DFT results

## wurtzite aluminum antimonide (space group P63mc), missing Sb atom (VSb), in the growth that favours it most
r²SCAN+rVV10 with HSE06 band edges results
remark: further charges may be stable
E_f(q = +3, EF = E_VBM): 3.37 eV
E_f(q = +2, EF = E_VBM): 3.20 eV
E_f(q = +1, EF = E_VBM): 2.88 eV
E_f(q = 0, EF = E_VBM): 3.47 eV
E_f(q = -1, EF = E_VBM): 4.01 eV
E_f(q = -2, EF = E_VBM): 5.06 eV

## Ta2VO6 (space group P42/mnm), neutral V vacancy, V-rich
r²SCAN+U results
E_f: 2.36 eV

## Ba3Si4 (space group P42/mnm), (100) surface, ending in half a plane of Ba over Si, from the bulk band edges
r2SCAN results
remark: The ionisation energy lies outside the usual range, so it may be wrong
IP: 1.73 eV

## AuYS2 (space group R-3m)
r²SCAN+rVV10 with HSE06 band edges results
p-type doping limit above the VBM: 0.12 eV
n-type doping limit below the CBM: 1.29 eV

## wurtzite zinc selenide, O on the Se site (OSe), in the growth that favours it most
r²SCAN with HSE06 band edges results
E_form (EF at midgap): 1.02 eV

## La2SnBr8 (space group C2/m)
r²SCAN+rVV10 results
formation energy from the elements: -1.85 eV atom⁻¹

## Bi2S6O21 (space group P-1), (100) facet, outermost layer 2 O (out of SO2), subsurface O (out of SO), O, S (out of SO), S (out of SO2) and 2 O, from the bulk band edges
HSE06 results
electron affinity χ: 3.69 eV

## C7H7LaN2O8 (space group P-1)
r²SCAN+rVV10 results
O–H nearest-neighbor distance: 0.98 Å
C–H nearest-neighbor distance: 1.08 Å
C–O nearest-neighbor distance: 1.25 Å
C–N nearest-neighbor distance: 1.33 Å
La–O nearest-neighbor distance: 2.51 Å

## monoclinic indium vanadate (space group C2/m)
r2SCAN results
mean atomic volume: 13.8 A^3/atom
measured: InVO4 (Cmcm): volume = 13.53 Å³/atom (diffraction)

## BaSr2Pd2 (space group Cmc21)
r²SCAN+rVV10 results
out-of-plane distance between a layer's outermost nuclei: 8.77 Å
center-to-center distance between adjacent layers in the bulk: 11.77 Å
shortest interatomic distance between layers: 4.41 Å

## Zr3Ca2O8 (space group C2/m)
r²SCAN with HSE06 band edges results
remark: only lower bounds
p-type doping limit above the VBM: 1.81 eV
n-type doping limit below the CBM: 0.07 eV

## TaMgLaSrO6 (space group Pc), (010) facet, outermost layer O, subsurface O and La, from the bulk band edges
HSE06 results
IP: 7.45 eV

## Ni2PrGe2 (space group I4/mmm), (001) facet, outermost layer half a plane of Pr, subsurface Ge
r2SCAN results
direction-averaged surface stress (tensile positive): 1.2 N/m

## YMo0.5Mn0.5B4 (space group Pbam), random alloy
r2SCAN results
formation energy from the elements: -0.65 eV atom⁻¹

## NbLi4KO5 (space group P-1), N on the O site (NO), site 2i at 0.42 0.71 0.87
r²SCAN with HSE06 band edges results
remark: further charges may be stable
transition level ε(+3/+2) measured from the VBM: 0.78 eV
transition level ε(+3/+2) measured down from the CBM: 4.81 eV
transition level ε(+2/0) measured from the VBM: 1.38 eV
transition level ε(+2/0) measured down from the CBM: 4.21 eV
transition level ε(0/-1) measured from the VBM: 1.95 eV
transition level ε(0/-1) measured down from the CBM: 3.64 eV

## In4AuRh (space group P4/mmm), (001) facet, outermost layer half a plane of Au, subsurface 2 In
r2SCAN results
work function Φ: 4.28 eV